PBE+D4 gives Al3PAsSb (Cm) (remark: doubtful) a m$_{h}$* (harmonic average over directions) of 0.402 m_e. DFT-PBEsol gives CdAl (Fd$\bar{3}$m, no. 227) an atomic volume of 20 Å³/atom. DFT (LDA) gives a sheet of SnSe a lowest ω$_{opt}$(Γ) (< 0 if imaginary) of 30.64 cm⁻¹. EAM (force field) gives L12 AuAg$_{3}$ an arithmetic mean of the Voigt and Reuss shear moduli of 34.29 GPa, a Young's modulus (Voigt–Reuss–Hill average) of 93.42 GPa, an elastic tensor component C$_{11}$ of 137.2 GPa, an elastic tensor component C$_{12}$ of 100.6 GPa, an elastic tensor component C$_{44}$ of 52.19 GPa and a ν$_{H}$ of 0.362. DFT-PBEsol gives HfSn$_{2}$SiO$_{8}$ (Cmm2, no. 35) (under uniaxial strain of -1.5% in the [010] direction) a theoretical E$_{gap}$ of 2.0 eV. DFT-PBEsol gives a sheet of ordered W$_{0.5}$Mo$_{0.5}$S$_{2}$ (biaxial strain ε$_{∥}$ = +1%) an electron affinity (EA) of 4.3 eV. DFT-PBE predicts that Cs2RbGe3I9 (P-3m1) (on the lattice of Cs2RbSn3I9) has a mean nearest-neighbor separation of 3.393 Å and a mean bond length between the Ge site and its 6 nearest neighbours of 3.138 Å. DFT-PBEsol predicts that rhombohedral BaTiO$_{3}$ (R3m, no. 160) ((0001) biaxial strain, ε = +4.5%) has a lowest ω$_{opt}$(Γ) (< 0 if imaginary) of 120.7 cm⁻¹, a relative permittivity ε$_{r}$ (electronic contribution, averaged over directions) of 5.433, a directionally averaged long-wavelength refractive index of 2.331 and a birefringence Δn (n$_{e}$ − n$_{o}$) of -0.203. Measurements on unstrained BaTiO3 (P4mm) find an electronic permittivity of 5.8 (square of refractive index). Measurements on unstrained BaTiO3 (perovskite, P4mm) find a refractive index of 2.4. Measurements on unstrained BaTiO3 (tetragonal, P4mm) find a size of the birefringence of 0.055 (single crystal, at 589 nm, 298 K). DFT (r2SCAN) gives Heusler Co2FeGe (Fm-3m) (remark: doubtful) a DOS near E$_{F}$ (about ±0.2 eV) of 0.153 states/eV per atom and an electron spin polarization in an energy window around E$_{F}$ of 98.67 %. PBE+D3(BJ) gives HfSSe (P3m1, no. 156) ((0001) biaxial strain, ε = +0.5%) a unit cell dimension a of 3.674 Å, a unit cell dimension c of 5.913 Å, a calculated density of 6.954 g/cm3, a mean nearest-neighbor separation of 2.583 Å, a minimum distance from Hf to its nearest neighbors of 2.538 Å and a distance from Hf to its farthest first-shell neighbor of 2.672 Å. r2SCAN+D3(BJ)-ATM predicts that LaAgOSe (P3m1, no. 156) has a m$_{h}$* (harmonic average over directions) of 0.258 m_e. WC predicts that ordered W$_{0.25}$Mo$_{0.75}$S$_{2}$ (P$\bar{6}$m2, no. 187) (under uniaxial strain of +0.75% in the [11$\bar{2}$0] direction) has a theoretical E$_{gap}$ of 0.7 eV. DFT-PBEsol gives PdZnPb$_{8}$ (C222, no. 21) ((010) biaxial strain, ε = +0.8%) a distance from Pb to its farthest first-shell neighbor of 3.002 Å and a strain along the (010) plane normal of -0.955 %. PET-OMat-S (machine-learned potential) predicts that Na3CaYSe4 (P-43m) has a bulk modulus B of 34 GPa. DFT-PBEsol predicts that In$_{2}$GaAl$_{3}$N$_{6}$ (Cm, no. 8) ((001) biaxial strain, ε = -1.5%) has a m$_{h}$* (harmonic average over directions) of 1.222 m_e, a strain energy per atom of 5.521 meV/atom and an average of the two in-plane principal stresses (tension taken as positive) of -4.816 GPa. MACE-MPA-0 (machine-learned potential) predicts that Li$_{5}$TaS$_{5}$ (C2/m, no. 12) has an atomic volume of 18 Å³/atom. MACE-MPA-0 (machine-learned potential) predicts that a sheet of BiSbTe3 has an average two-dimensional elastic modulus E$_{2D}$ of 43.95 N/m. PBE+D3(BJ) gives InS (C2/m, no. 12) (keeping the InSe lattice) a theoretical E$_{gap}$ of 1.0 eV. When unstrained InS (Pnnm) is measured, the band gap is 1.9 eV (single crystal, 300 K, optical measurements). DFT-PBEsol predicts that HfTi$_{2}$VSi$_{4}$ (Pmm2, no. 25) has a DOS near E$_{F}$ (about ±0.2 eV) of 0.549 states/eV per atom. DFT (LDA) predicts that ordered Sc$_{0.5}$Ga$_{0.5}$N (Cm, no. 8) ((001) biaxial strain, ε = -0.75%) has a m$_{e}$* of 0.73 m_e. DFT-PBE gives FeTaO$_{4}$ (P2$_{1}$/c, no. 14) (under uniaxial strain of -1.2% in the [100] direction) a distance from Fe to its farthest first-shell neighbor of 2.057 Å and a ⟨ε$_{⊥}$⟩ of 0.400 %. rigid-ion Morse (force field) predicts that Mg5ZnO6 (P31m) has an atomic volume of 12 Å³/atom. DFT (r2SCAN) predicts that Nb2CGe MAX phase (P63/mmc) has a calculated density of 7.816 g/cm3, a mean nearest-neighbor separation of 2.338 Å, a unit cell dimension a of 3.262 Å, a unit cell dimension c of 12.47 Å and a mean bond length between the Ge site and its 12 nearest neighbours of 2.989 Å. When it is measured, the density is 7.7 g/cm³ (theoretical density from lattice parameters) and a = 3.232, c = 12.591 Å (293 K, powder XRD). MACE-MPA-0 (machine-learned potential) predicts that Mn2GaAlGe2 (P4mm) has a lowest ω$_{opt}$(Γ) (< 0 if imaginary) of 106.7 cm⁻¹.